Simulation summary

[r²SCAN+rVV10] Ba6RhP2 (C2/m): free-carrier plasma frequency = 0.38 eV, Fermi velocity v_F (rms) = 1.79 ×10⁵ m/s, ρλ = 713 ×10⁻¹⁶ Ω m², minimum plasma frequency = 0.26 eV, Drude plasma energy (maximum over directions) = 0.46 eV, resistivity × MFP along the best axis = 522 ×10⁻¹⁶ Ω m²
[r2SCAN meta-GGA] Pt6Ca3SiB2 (R-3m): highest pure quadrupole resonance frequency of boron = 0.032 MHz
[DD-RSH-CAM] Cu4SiP8 (I41/a), P vacancy, site 16f at 0.15 0.48 0.1: (−/2−) defect level above the top of the valence band = 1.32 eV, (−/2−) defect level below the bottom of the conduction band = 0.46 eV, (2−/3−) defect level above the top of the valence band = 1.56 eV, (2−/3−) defect level below the bottom of the conduction band = 0.22 eV
[r²SCAN with spin–orbit coupling] IrFe3Nb2 (P6_3/mmc): MCA constant = -7.07 MJ/m³, magnetocrystalline energy = -1.3 meV per magnetic atom
[r2SCAN meta-GGA] AuAs3 (Pmm2): V_zz(Au) = 7.10 ×10²¹ V/m², Au quadrupolar asymmetry parameter η_Q = 0.04, Au NQCC (absolute value) = 93.9 MHz, highest pure quadrupole resonance frequency of gold = 47.0 MHz
[HSE06 hybrid DFT] 3C-SiC (F-43m), vacancy-mediated N diffusion on the Si sublattice, -1 charge state, unpaired electrons: 2: migration barrier in all three dimensions = 6.09 eV, max. E_TS over solute jumps = 6.09 eV
[r2SCAN meta-GGA] PtFe2 (C2/m): V_zz(Pt) = -3.70 ×10²¹ V/m², Pt quadrupolar asymmetry parameter η_Q = 0.73
[r²SCAN+rVV10] TcLa7Cl12 (R-3): first-neighbor distance r(La–Tc) = 2.80 Å, first-neighbor distance r(La–Cl) = 2.86 Å
[HSE06 with spin–orbit coupling] PbTe (P63/mmc), electrons: thermopower S with 1e+19 carriers/cm³ at 900 K = -6 μV/K
[r²SCAN with HSE06 band edges] ferroelectric orthorhombic HfO2, interstitial Al atom, growth conditions most conducive to defect formation: defect formation enthalpy with the Fermi energy at midgap = 1.06 eV
[DD-RSH-CAM] MgSrGe (Pnma), Ge vacancy (remark: further charges may be stable): (2+/+) defect level above the top of the valence band = 0.07 eV, (2+/+) defect level below the bottom of the conduction band = 0.23 eV
[r²SCAN with spin–orbit coupling] MgH4C4O6 (C2/c), holes (remark: The holes are so heavy that they may hop rather than move in bands, which the calculation assumes): largest ratio of power factor to scattering time at 600 K = 9.2 ×10¹⁰ W/(m K² s), largest ratio of power factor to scattering time at 900 K = 8.0 ×10¹⁰ W/(m K² s)
[r2SCAN meta-GGA] Ga2Co2Y (I4/mmm): second-order elastic constant C44 = 37.8 GPa
[r²SCAN+rVV10] Np2Tl3LiSe6 (C2/m): net spin moment = 0.00 Bohr magnetons per atom
[r²SCAN, Reuss's bound, as under hydrostatic pressure] gray As (R-3m) (remark: it relaxed far from the starting structure): incompressibility = 8 GPa [expt.: bulk modulus = 41.2 GPa (single crystal, single-crystal X-ray diffraction in helium at room temperature)]
[r²SCAN with spin–orbit coupling] AlFeTi2 (P4/mmm): orbital moment of Ti for c-axis magnetisation = -0.012 μ_B, orbital moment of Fe for c-axis magnetisation = 0.029 μ_B, Ti orbital magnetic moment (spin quantization axis along a) = -0.014 μ_B, Fe orbital magnetic moment (spin quantization axis along a) = 0.030 μ_B
[r²SCAN+U] Mn8AgLa7O23 (Pm): J_s = 0.78 T, spin polarisation at the Fermi level = 100 %
[HSE06 hybrid DFT] Ag2RhV2Se6 (P-1): calculated smallest direct gap = 1.44 eV
[r²SCAN with spin–orbit coupling] V2YGdO8 (I-4m2): MCA constant = 0.093 MJ/m³, magnetocrystalline energy = 0.094 meV per magnetic atom
[r2SCAN meta-GGA] InCu3Y4 (Pmm2): J_s = 0.010 T, spin polarisation at the Fermi level = -5 %
[r2SCAN meta-GGA] SrIrPdGaSn (P4/nmm): V_zz(Ir) = -8.18 ×10²¹ V/m², Ir quadrupolar asymmetry parameter η_Q = 0.00
[r²SCAN with HSE06 band edges] Ba3Nb2O18P4 (P-1), Ba self-interstitial (remark: further charges may be stable): (2+/+) defect level below the bottom of the conduction band = 0.96 eV
[r2SCAN meta-GGA] IrTa3Hf2 (P6_3/mmc): V_zz(Ir) = -9.34 ×10²¹ V/m², Ir quadrupolar asymmetry parameter η_Q = 0.00, Ir NQCC (absolute value) = 184 MHz, highest pure quadrupole resonance frequency of iridium = 92.1 MHz
[r²SCAN with spin–orbit coupling] Bi2CaTe4 (R-3m), hole-type charge carriers (remark: The undoped crystal's own electrons and holes change the coefficient by 10 μV/K or more up to 10¹⁸ per cm³ at 300 K, up to 10¹⁹ at 600 K and up to 10²⁰ at 900 K, and the second set's often at heavier doping and lower temperature too. Those values, of which some even have their sign reversed, hang on the gap, and on giving electrons and holes the same relaxation time. r2SCAN usually makes a gap too narrow. HSE06 gives these bands a gap of 0.16 eV): thermopower S with 1e+19 carriers/cm³ at 900 K = 0 μV/K